[HISS] Ge1 Ni1 Rh2 (Fm-3m, #225), (110) face, t_film = 8.3 Å (remark: doubtful: the run may have ended in a false, metastable or unconverged electronic or spin state): average DOS within approximately ±0.2 eV of the Fermi level = 0.259 states/eV per atom, spin polarization near the Fermi level = 9.96 %, maximum site-projected spin moment = 1.375 μ_B
[DFT (r2SCAN)] Hf1 O8 Ti1 W2 (Imm2, #44), (010) face, t_film = 10.2 Å: average DOS within approximately ±0.2 eV of the Fermi level = 0.283 states/eV per atom
[r²SCAN+rVV10] Co1 Ge2 Ir1 La1 (I-4m2, #119), (100) face, t_film = 8.2 Å: average DOS within approximately ±0.2 eV of the Fermi level = 0.541 states/eV per atom
[DFT (LDA)] Al1 Co2 Ta1 (Fm-3m, #225): average DOS within approximately ±0.2 eV of the Fermi level = 0.882 states/eV per atom, ⟨vF⟩ = 2.280 10⁵ m/s, spin polarization near the Fermi level = -6.56 %, maximum site-projected spin moment = 0.711 μ_B [experiment: ordered moment 0.75 μB (for Co)]